First-principles data

Within SevenNet-l3i5+D3(BJ) (machine-learned potential), La4ScAlLu2O12 (Cm) is found to have a volume per atom of 14.1 A^3/atom.

ordered In0.5Ga0.25Al0.25N (Pm) was studied in PET-OMAD-S (machine-learned potential), where its volume per atom equals 13.0 A^3/atom.

ordered W0.25Mo0.75C (Imm2) was studied in PBEsol, where its volume per atom equals 10.2 A^3/atom.

ordered BiSbSe1.5Te1.5 (C2/m) was studied in PBE+D3, where its volume per atom equals 31.2 A^3/atom.

Within PBE, ordered Cd0.5Zn0.5Te (P3m1) is found to have a volume per atom of 32.5 A^3/atom.

Within MACE-MPA-0 (machine-learned potential), F5MgV (C2/c) is found to have a volume per atom of 12.9 A^3/atom.

Within LDA, O6SnSr2Ti (Fm-3m) is found to have a volume per atom of 12.3 A^3/atom.

zinc-blende CdSe (F-43m) was studied in PBE+D3(BJ), where its volume per atom equals 29.0 A^3/atom. In the lab, CdSe (P63mc) shows a volume of 28.05 Å³/atom (diffraction).

Ag4Bi3Li8Sb (P-43m) was studied in MACE-MPA-0 (machine-learned potential), where its volume per atom equals 19.4 A^3/atom.

Within AM05+U, cubic strontium titanate (Pm-3m) is found to have a volume per atom of 12.1 A^3/atom. Experimentally, it has a volume of 11.91 Å³/atom (diffraction).

aluminum was studied in SCAN, where its volume per atom equals 16.1 A^3/atom. In the lab, it shows a volume of 16.41 Å³/atom (diffraction).

ordered In0.5Ga0.5AlO3 (Cm) was studied in MACE-MPA-0+D3(BJ) (machine-learned potential), where its volume per atom equals 10.9 A^3/atom.

Within PET-OMAD-S (machine-learned potential), boron antimonide (F-43m) is found to have a volume per atom of 17.8 A^3/atom.

Ru2TaTi (P4/mmm) was studied in PET-MAD-S 1.6 (machine-learned potential), where its volume per atom equals 15.3 A^3/atom.

Within PBEsol, CoGe2NiSi2 (R-3m) is found to have a volume per atom of 13.7 A^3/atom.

Within PBEsol, C4Si3Ti (P3m1) is found to have a volume per atom of 11.0 A^3/atom.